{"formula": "RbNaS", "sg": "P4/nmm", "xc": "MACE-MPA-0 (machine-learned potential)", "volume per atom [Å³/atom]": 28.5, "expt.": "volume 27.78 Å³/atom (diffraction)"}